DFT (PBEsol) predicts that the (110) surface of CoNiCu [I4mm] (5.3 Å film) has a magnetization M of 0.82 Bohr magnetons per atom.

r2SCAN meta-GGA predicts that Na2PtC2 [No. 164] has a calculated width of the largest electronic gap close to EF of 0.427 eV and a calculated occupied-unoccupied gap of 0.427 eV.

DFT-LDA gives a (11-20)-oriented Co2PBr surface [No. 187] (9.6 Å thick) a work function φ of 5.47 eV.

vdW-DF-cx predicts that MnAu2 [No. 139] has a density of states within about 0.4 eV of the Fermi energy of 0.358 states/eV per atom, a spin polarization P close to the Fermi level of -7.89 % and a maximum site-projected spin moment of 3.982 Bohr magnetons. Experimentally, it has an ordered moment of 3.04 μB (tetragonal, for Mn, 290 K).

r2SCAN meta-GGA predicts that a (10-10)-oriented wurtzite indium arsenide surface (7.4 Å thick) has a surface energy σ of 0.48 J/m2. Experiment gives InAs (F-43m) a surface energy of 0.43 J/m² (single crystal, (110) face, indentation).

DFT (PBE) gives GdRu2Si2 [No. 139] a density of states within about 0.4 eV of the Fermi energy of 0.546 states/eV per atom, a spin polarization P close to the Fermi level of -10.52 % and a maximum site-projected spin moment of 6.806 Bohr magnetons. In experiments on it, the ordered moment is 6.98 μB (for Gd, at 5 K, by neutron diffraction, on a powder).

DFT (PBE) gives a (100)-oriented In3Ga2As5 surface [No. 119] (4.3 Å thick) an electron affinity of 3.97 eV.

PET-OMat-S+D3(BJ) (machine-learned potential) gives Ca2Ti2MnO8 [No. 12] a bulk elastic modulus of 129 GPa.

r2SCAN meta-GGA predicts that the (100) surface of CoNi2Si6 [Immm] (7.6 Å film) has a work function φ of 5.00 eV.

PET-OMAD-S (machine-learned potential) gives a neutral As-on-Ga antisite (next to 1 As and 3 Sb) in CuPt-ordered Ga2AsSb [R3m] (28-atom cell, from the pure elements) a defect formation enthalpy ΔHf of 1.29 eV.

r²SCAN+rVV10 predicts that a two-dimensional crystal of herzenbergite (tin monosulfide) (thickness of 2 layers) has a cleavage energy of 0.53 J/m2.

r2SCAN meta-GGA predicts that a (001)-oriented Ti2Ag surface [No. 139] (17.8 Å thick) (remark: doubtful: it includes the strain energy of another functional's geometry) has a surface energy σ of 2.91 J/m2.

DFT (PBE) predicts that the (001) surface of Ta4C5 [I4/m] (8.8 Å film) has a work function φ of 4.53 eV.

DFT-LDA predicts that a (110)-oriented cubic cesium hexafluoroaluminate surface (6.5 Å thick) has an electron affinity of 1.57 eV.

DFT (PBE) predicts that a (100)-oriented CdZnTe2 surface [No. 31] (4.5 Å thick) has a calculated direct band gap of 2.361 eV.

DFT (PBE) gives Sb4PO4Cl [C2/m] an atomic volume of 17.9 Å^3/atom.